Simulation summary

With PBEsol, we obtain for Ni8N (Fm-3m, No. 225) (+1% uniaxial strain along [001]) an average DOS within approximately ±0.2 eV of the Fermi level of 1.398 states/eV per atom, a spin polarization near EF of -41.34 %, a largest local magnetic moment (spin contribution) of 0.607 μB, a magnetocrystalline anisotropy per atom (positive favours an easy axis over an easy plane) of -0.004 meV atom⁻¹, a MAE density (easy axis if positive) of -0.056 MJ/m³ and an orbital magnetic moment μL of the most magnetic species of 0.021 μB.
Calculations on Nb3Ag2 (P63/mmc, No. 194) with PBEsol yield an average DOS within approximately ±0.2 eV of the Fermi level of 0.812 states/eV per atom.
With PBEsol+SOC, we obtain for U2O2Te (I4/mmm, No. 139) (remark: doubtful) an average DOS within approximately ±0.2 eV of the Fermi level of 1.919 states/eV per atom.
Calculations on CuAl2-type Mo2B (+1% biaxial strain in the (001) plane, other dimensions held) with PBEsol yield an average DOS within approximately ±0.2 eV of the Fermi level of 0.721 states/eV per atom, an E(ε) − E(0) of 5.143 meV atom⁻¹ and a half-trace of the in-plane stress tensor (compression negative) of 6.782 GPa.
Calculations on Ti4O5 (I4/m, No. 87) (+2% biaxial strain in the (001) plane, other dimensions held) with HSE06 yield an average DOS within approximately ±0.2 eV of the Fermi level of 0.313 states/eV per atom, an E(ε) − E(0) of 12.94 meV atom⁻¹ and a half-trace of the in-plane stress tensor (compression negative) of 9.751 GPa.
Calculations on WN (I41md, No. 109) with HSE06 yield an average DOS within approximately ±0.2 eV of the Fermi level of 0.293 states/eV per atom and a mean Fermi speed of 7.226 10⁵ m/s.
Calculations on RuNiCu (Imm2) (at 5 GPa) with rev-vdW-DF2 yield an average DOS within approximately ±0.2 eV of the Fermi level of 1.501 states/eV per atom and a mean Fermi speed of 2.059 10⁵ m/s.
Calculations on Co5Al4 (I4/mmm, No. 139) with WC yield an average DOS within approximately ±0.2 eV of the Fermi level of 1.144 states/eV per atom, a spin polarization near EF of -54.23 % and a largest local magnetic moment (spin contribution) of 0.890 μB.
With r²SCAN+rVV10, we obtain for CuBi (Pmma) an average DOS within approximately ±0.2 eV of the Fermi level of 0.306 states/eV per atom.
With r2SCAN, we obtain for HfTi3CrC5 (R3m, No. 160) an average DOS within approximately ±0.2 eV of the Fermi level of 0.306 states/eV per atom.
Calculations on Pd7In (I4/mmm, No. 139) with LDA (VWN) yield an average DOS within approximately ±0.2 eV of the Fermi level of 1.320 states/eV per atom.
With WC, we obtain for FeNi (Pmma, No. 51) an average DOS within approximately ±0.2 eV of the Fermi level of 0.832 states/eV per atom, a mean Fermi speed of 3.013 10⁵ m/s, a spin polarization near EF of -61.67 % and a largest local magnetic moment (spin contribution) of 2.610 μB. As measured, FeNi (alloy, Fm-3m) has an ordered moment of 2.6 μB (for Fe, neutron diffuse scattering).
Calculations on Co3B2 (P4/mbm) (at 6 GPa) with r2SCAN yield an average DOS within approximately ±0.2 eV of the Fermi level of 0.844 states/eV per atom, a spin polarization near EF of -29.94 % and a largest local magnetic moment (spin contribution) of 0.953 μB.
Calculations on PbSnBi2 (Fm-3m, No. 225) with r2SCAN yield an average DOS within approximately ±0.2 eV of the Fermi level of 0.627 states/eV per atom and a mean Fermi speed of 10.82 10⁵ m/s.
Calculations on V4Fe5Ge (P4/mmm, No. 123) with r2SCAN (remark: doubtful) yield an average DOS within approximately ±0.2 eV of the Fermi level of 0.849 states/eV per atom, a spin polarization near EF of -3.93 % and a largest local magnetic moment (spin contribution) of 2.464 μB.
Calculations on Co2AgPd (P21/m, No. 11) (on the lattice of Co2NiPd) with r2SCAN yield an average DOS within approximately ±0.2 eV of the Fermi level of 0.644 states/eV per atom, a spin polarization near EF of -62.65 % and a largest local magnetic moment (spin contribution) of 1.975 μB.